Simulation summary

compound  space group  system  method  remark  result  expt.
monoclinic PdPtS4  P2/m  freestanding sheet, 1 layer thick  PBE  -  calculated band gap 1.16 eV  -
antifluorite Li2Se (110) surface  -  17.0 Å thick film  PBEsol  doubtful: it includes the strain energy of another functional's geometry  surface energy per unit area 0.49 J/m^2  -
Hg2AlIn3Se8  C2  -  PBEsol  -  cell volume per atom 27.7 Å3/atom  -
α-AlLiO2 (11-20) surface  -  4.2 Å thick film  r²SCAN  -  valence band maximum below the vacuum level 5.53 eV  -
gamma-CuTi (100) surface  -  4.7 Å thick film  PBEsol  -  work function 3.74 eV  -
scheelite-type ZrSiO4 (001) surface  -  10.6 Å thick film  PBE  -  E_vac − E_CBM 3.41 eV  -
Cu  Fm-3m  neutral H interstitial, 27-atom cell  PBEsol  -  largest displacement of a host atom 0.040 Å  -
tetragonal SrTiO3  I4/mcm  neutral Ti-on-Sr antisite, 40-atom cell  PBE  doubtful: the moment doesn't fit the electron count, so bands are partly filled on this k-mesh  total magnetic moment per cell 0.575 Bohr magnetons; maximum atom-resolved spin moment 1.005 Bohr magnetons  -
monoclinic Bi2Sb4Se3Te6  C2/m  freestanding sheet, 2 ML  PBEsol+D3(BJ)  -  effective mass of electrons 0.09 m_e  -
trigonal ordered Sc0.5Al0.5N  P3m1  point defect O_N (next to 1 Al and 3 Sc), on 1 of 18 sublattice sites  r²SCAN  doubtful: it includes the strain energy of another functional's geometry  substitution energy -1.62 eV  -
rhombohedral CdCl2  R-3m  freestanding sheet, 1 layer thick  PBEsol+D3  -  calculated direct band gap 3.991 eV  bulk CdCl2 (R-3m): band gap = 6.4 eV (single crystal, near-normal-incidence reflectance)
hexagonal Au3Ag3Li2  P-6m2  point defect Ga_Li (site 2 of 2), 25% Ga substitution  PBEsol  -  lattice parameter a 5.625 Å; c-axis lattice parameter 4.722 Å; average of the 12 shortest interatomic distances from the doping site 2.842 Å; atomic volume change ΔΩ/Ω0 0.629 %  -
hexagonal MoVN2  P-6m2  point defect Sb_Mo, on 1 of 8 sublattice sites  optB88-vdW  doubtful: it includes the strain energy of another functional's geometry  substitution energy 5.63 eV  -
tetragonal NiPdCo (110) surface  I4mm  7.3 Å thick film  PBE  doubtful: it includes the strain energy of another functional's geometry  surface energy per unit area 2.07 J/m^2  -
monoclinic NiCo3Si4 (100) surface  P21  8.9 Å thick film  PBE  -  work function 4.79 eV  -
hexagonal ZnNa6Se4  P63mc  -  r2SCAN+D3(BJ)  -  calculated band gap 2.30 eV  band gap = 3.0 eV (powder, diffuse reflectance)
monoclinic Al2GeSiO7 (010) surface  Cm  3.9 Å thick film  SCAN  -  calculated band gap 1.74 eV  -
cuprite (Cu2O)  -  (111) face, 10.0 Å thick film  PBEsol+D3(BJ)  doubtful: it includes the strain energy of another functional's geometry  surface energy per unit area 1.33 J/m^2  -
GaPN2O  Cm  (010) surface, 17.6 Å film  LDA  doubtful: it includes the strain energy of another functional's geometry  surface energy per unit area 2.33 J/m^2  -
Au5Sn  R32  neutral Sn vacancy, 24-atom cell, Sn-rich  PBEsol  doubtful  E_form 1.86 eV  -
monoclinic NbHfN2 (010) surface  C2/m  6.1 Å thick film  PBE  -  work function 3.89 eV  -
BiNa  -  thin film exposing the (110) face, film thickness ~7 Å, {100}-oriented with respect to the parent cubic axes, Li in place of the outermost Na  PBE  -  work function 4.25 eV  -
HoS  Fm-3m  (110) surface, 3.9 Å film  PBEsol  -  spin polarization near the Fermi level -95.96 %; maximum atom-resolved spin moment 3.330 Bohr magnetons  -
rhombohedral Al2Ru4NbTi  R-3m  point defect Zn_Al, on 1 of 8 sublattice sites  r²SCAN  -  substitution energy 1.89 eV  -